DFT results

According to GGA-PBEsol, Ge2 Ti2 V1 Zr1 in P4mm has a resistivity ρ at 300 K of 46.5 μΩ cm.
According to r²SCAN, Ag1 Au2 I1 Se3 Te1 in Cm (+3% [001] uniaxial strain) has a total energy per atom referenced to zero strain of 0.509 meV per atom and a uniaxial stress (+ tensile, − compressive) of 0.211 GPa.
According to WC, Na2 O2 Sr1 in P3̄m1 (remark: doubtful: it includes the strain energy of another functional's geometry) has an enthalpy of formation of -1.84 eV atom⁻¹.
According to SevenNet-l3i5 (machine-learned potential), SrMgAl2 in R3m has a Voigt–Reuss–Hill shear modulus of 18.81 GPa, a Hill-averaged Young's modulus of 49.16 GPa, an elastic tensor component C11 of 82.15 GPa, an elastic tensor component C12 of 39.04 GPa, an elastic tensor component C13 of 25.36 GPa and an elastic tensor component C33 of 52.96 GPa.
At the r²SCAN level, Sc2GeTe in R-3m shows a computed band gap of 0.00 eV.
According to PET-OMAD-S (machine-learned potential), Ca1 Y4 in I4/m has an atomic volume of 32.2 Å3/atom.
According to r²SCAN, Al5 Mo3 in Cmmm has an enthalpy of formation of -0.19 eV atom⁻¹.
According to HISS, Sc2NbGaC in P4/mmm has a computed band gap of 0.00 eV.
Measurements on Mn3 Si1 (Fm-3m) find a volume of 11.67 Å³/atom (diffraction). At the GGA-PBEsol level, Mn3 Si1 in Pm3̄m shows an atomic volume of 11.1 Å3/atom.
According to DFT-LDA, Sc2PSe in P4/mmm has a Debye temperature from elastic constants of 485.7 K.
According to DFT-LDA, Au1 Br4 Tl1 in C2/m (biaxially strained by -2.25% in the (010) plane, cell otherwise fixed) (remark: doubtful: differences from other cells or methods may come from unequal k-meshes, smearings or other settings; without LO-TO splitting) has a highest optical phonon frequency at Γ of 238 cm-1.
At the PET-MAD-S 1.6 (machine-learned potential) level, Sn5SSeTe3 in Cm shows an enthalpy of formation of -0.33 eV atom⁻¹.
At the EAM (force field) level, Mg1 Ti2 Zr3 in P4/mmm shows an elastic tensor component C44 of 54.33 GPa, a Poisson's ratio (Voigt–Reuss–Hill average) of 0.353, a longitudinal sound velocity vl (polycrystalline) of 5.315 km/s, a polycrystalline shear wave velocity of 2.536 km/s and a Debye temperature from elastic constants of 308.5 K.
At the GGA-PBEsol level, Mg2 Mo1 Pt3 in P4/mmm (remark: without LO-TO splitting) shows a highest optical phonon frequency at Γ of 301 cm-1.
According to r2SCAN+D3(BJ)-ATM, Mg2 O1 S1 in Cmmm has a lowest zone-center optical phonon frequency (negative if imaginary) of 58.90 cm-1, a ⟨ε∞⟩ of 3.423 and a polarization-averaged long-wavelength refractive index of 1.850.
At the r²SCAN level, Ac1 Ag1 O1 Se1 in P4/nmm (biaxially strained by +1.5% in the (110) plane) shows an ε(0) of 21.2.
According to AM05, L12 Pd₃Sn in Pm3̄m has a lowest zone-center optical phonon frequency (negative if imaginary) of 115.1 cm-1.
According to PET-OMAD-S (machine-learned potential), Al5 Ir1 in Pmmm (biaxially strained by +0.8% in the (010) plane) has a lowest zone-center optical phonon frequency (negative if imaginary) of 107.4 cm-1.
According to SevenNet-l3i5 (machine-learned potential), Ca1 O5 Sr4 in I4/m has an atomic volume of 17.0 Å3/atom.
According to HSE, Cl1 F3 Pd1 Rb2 in Amm2 (shear strain of +6.75% between the [001] and [010] directions) has an average nearest-neighbor distance of 2.281 Å, a minimum distance from Rb to its nearest neighbors of 2.850 Å and a distance from rubidium to the furthest atom in its first coordination sphere of 3.039 Å.
At the DFT-LDA level, Pt1 Rh1 Ru2 in P2/m shows an atomic volume of 13.6 Å3/atom.
At the HSE level, Ca1 Ir1 La1 Zn1 in Amm2 shows an atomic volume of 25.0 Å3/atom.
At the revM06 level, KLaTl2I6 in R3 (remark: doubtful: it relaxed to a cell whose proportions differ from the given one's by over 8%) shows an atomic volume of 48.6 Å3/atom.
At the r²SCAN level, Ca1 Mn1 O6 Se1 Sr1 in I4̄ (remark: not the ground state) shows an atomic volume of 11.5 Å3/atom.